Simulation summary

Crystal & Symmetry & Case & Method & Remark & Result & expt. \\
\hline
monoclinic Cs2S3 & Cc & - & HSE06@PBE & - & calculated widest gap near the Fermi level 2.399 eV; calculated gap between filled and empty levels 2.399 eV & - \\
rhombohedral InAlPSb & R3m & Si_P, on 1 of 7 sublattice sites & DFT (PBE) & - & calculated widest gap near the Fermi level 0.279 eV; calculated gap between filled and empty levels 0.000 eV & - \\
rhombohedral GaAlO3 & R3c & - & PBE+D3 & - & calculated band gap 3.56 eV & GaAlO3 (alloy, R-3c): band gap = 6.45 eV (film, XPS energy-loss onset) \\
cubic Li2AgSn (110) surface & F-43m & 7.0 Å thick & r2SCAN+rVV10 & - & calculated band gap 0.00 eV & - \\
hexagonal MgS (10-10) surface & P6_3mc & 3.5 Å thick & DFT (PBEsol) & doubtful: it includes the strain energy of another functional's geometry & surface energy 0.79 J/m2 & - \\
delafossite CuInO2 (11-20) surface & R-3m & 10.1 Å thick & HSE06+D3(BJ) & - & calculated smallest direct gap 1.377 eV & - \\
α-BiB3O6 & - & V_O[0] (site 2 of 3), 30-atom supercell, elemental reference states & r2SCAN meta-GGA & doubtful: it includes the strain energy of another functional's geometry & defect formation energy 4.97 eV & - \\
monoclinic Ti2GeSi3 (100) surface & C2 & 8.4 Å thick & DFT-LDA & - & work function 4.45 eV & - \\